Simulation summary

Task: estimate the HISS result for Cd3HgZn2Te6 (space group Cm) (+3% biaxial strain in the (100) plane, other dimensions held).
Answer: calculated E$_g$^dir 1.460 eV, E$_{strained}$ − E$_{unstrained}$ 16.83 meV per atom and average in-plane normal stress (+ tensile, − compressive) 2.591 GPa

Task: estimate the LDA result for ScAgTe2 (space group R3m) (remark: doubtful: the gap is so narrow that the bands may be crossed or inverted).
Answer: calculated E$_g$^dir 0.818 eV

Task: estimate the HSE06 result for ordered Sn$_{0.2}$Si$_{0.4}$Ge$_{0.4}$ (space group Cm, no. 8) (pressurized to 0.5 GPa).
Answer: calculated E$_g$^dir 1.054 eV

Task: estimate the r2SCAN+D3(BJ) result for I8BrCl3 (space group P1) (-1.5% biaxial strain in the (100) plane).
Answer: calculated E$_g$^dir 1.672 eV

Task: estimate the HSE06 result for BaYSe$_2$F (space group P4/mmm, no. 123) ((001) biaxial strain, ε = -1%).
Answer: calculated E$_g$^dir 2.748 eV

Task: estimate the PBEsol result for Sn2SeS3 (space group R-3m) (+2.4% biaxial strain in the (0001) plane, other dimensions held).
Answer: calculated E$_g$^dir 0.656 eV

Q: What does GW (G₀W₀@HSE06) give for Ba$_3$Y$_4$O$_9$ (space group R$\bar{3}$, no. 148) (lattice parameters set to Ba$_3$In$_4$O$_9$ values)?
A: The calculated E$_g$^dir is 5.641 eV.
In the lab, unstrained Ba3Y4O9 (R3) shows a band gap of 5.59 eV (powder, diffuse reflectance).

Task: estimate the revPBE0 result for MgY$_2$F$_8$ (space group C2/m, no. 12) (+3% strain applied along the [010] axis).
Answer: calculated E$_g$^dir 10.44 eV

Q: What does HSE06 give for Pb2CdSn2S5 (space group R-3m) (+1.5% biaxial strain in the (0001) plane, other dimensions held)?
A: The calculated E$_g$^dir is 0.741 eV.

Task: estimate the vdW-DF3-opt2 result for PtS$_2$Cl$_2$ (space group C2/m, no. 12) (+2.4% strain applied along the [010] axis).
Answer: calculated E$_g$^dir 0.801 eV

Task: estimate the HSE06 result for MgHgS2 (space group R-3m).
Answer: calculated E$_g$^dir 3.090 eV

Q: What does evGW0@r2SCAN give for Cs$_2$SnHgBr$_6$ (space group R$\bar{3}$, no. 148) ((0001) biaxial strain, ε = +3.6%)?
A: The calculated E$_g$^dir is 2.266 eV.

Task: estimate the r2SCAN result for SnHfSiGeO$_7$ (space group P1, no. 1).
Answer: calculated E$_g$^dir 3.427 eV

Q: What does HSE06 give for Ag$_2$VPO$_6$ (space group C2/m, no. 12)?
A: The calculated E$_g$^dir is 3.333 eV.

Q: What does mBEEF give for RbScPH (space group P63mc)?
A: The calculated E$_g$^dir is 2.504 eV.

Task: estimate the HISS result for Lu$_2$Sc$_2$InN$_5$ (space group R3m, no. 160).
Answer: calculated E$_g$^dir 2.866 eV

Task: estimate the rev-vdW-DF2 result for NbVO$_5$ (space group Pmn2$_1$, no. 31) ((001) biaxial strain, ε = +0.8%).
Answer: calculated E$_g$^dir 2.068 eV

Q: What does HSE06 give for Na$_2$ThP$_2$ (space group P$\bar{3}$m1, no. 164) (+1.5% strain applied along the [0001] axis)?
A: The calculated E$_g$^dir is 2.246 eV.

Task: estimate the CAM-B3LYP result for MgHg$_2$ZnS$_4$ (space group P3m1, no. 156).
Answer: calculated E$_g$^dir 3.998 eV

Q: What does DD-r2SCANH give for FrHO (space group Cmc2$_1$, no. 36)?
A: The calculated E$_g$^dir is 6.395 eV.

Q: What does AK13 give for BeMg$_3$SeTe$_3$ (space group P3m1, no. 156)?
A: The calculated E$_g$^dir is 3.171 eV.

Task: estimate the HISS result for La$_4$C$_3$ (space group I$\bar{4}$3d, no. 220).
Answer: calculated E$_g$^dir 1.092 eV

Q: What does HSE06 give for Pb$_2$P$_2$Te$_5$ (space group P$\bar{3}$m1, no. 164)?
A: The calculated E$_g$^dir is 0.675 eV.

Task: estimate the HSE06 result for SrPb2O2Br2 (space group C2/m).
Answer: calculated E$_g$^dir 3.415 eV

Task: estimate the HSE06 result for HgMoO$_4$ (mercury(II) molybdate) (space group C2/c, no. 15) ((100) biaxial strain, ε = +1.2%).
Answer: calculated E$_g$^dir 3.892 eV

Q: What does r2SCAN give for MgZn$_4$S$_3$Te$_2$ (space group I$\bar{4}$m2, no. 119) (lattice parameters set to MgCd$_4$S$_3$Te$_2$ values)?
A: The calculated E$_g$^dir is 1.274 eV.

Q: What does PBEsol+U give for ZnCdSn$_3$O$_8$ (space group Cm, no. 8) (+0.5% strain applied along the [010] axis)?
A: The calculated E$_g$^dir is 1.378 eV.

Q: What does evGW@r2SCAN give for BaTiAs$_2$O$_8$ (space group C2/m, no. 12)?
A: The calculated E$_g$^dir is 6.519 eV.

Q: What does HSE06 give for Al$_2$GaB$_2$P$_5$ (space group Cm, no. 8)?
A: The calculated E$_g$^dir is 1.158 eV.

Task: estimate the r2SCANh+SOC result for HfZrGe2O8 (space group Cm) (at 20 GPa).
Answer: calculated E$_g$^dir 5.856 eV

Q: What does CAM-B3LYP give for LaSb$_2$O$_4$Br (space group P4/mmm, no. 123)?
A: The calculated E$_g$^dir is 5.177 eV.

Q: What does HISS give for Mg2HgZn5S8 (space group P3m1)?
A: The calculated E$_g$^dir is 2.646 eV and the m$_h$* (harmonic average over directions) is 0.574 mₑ.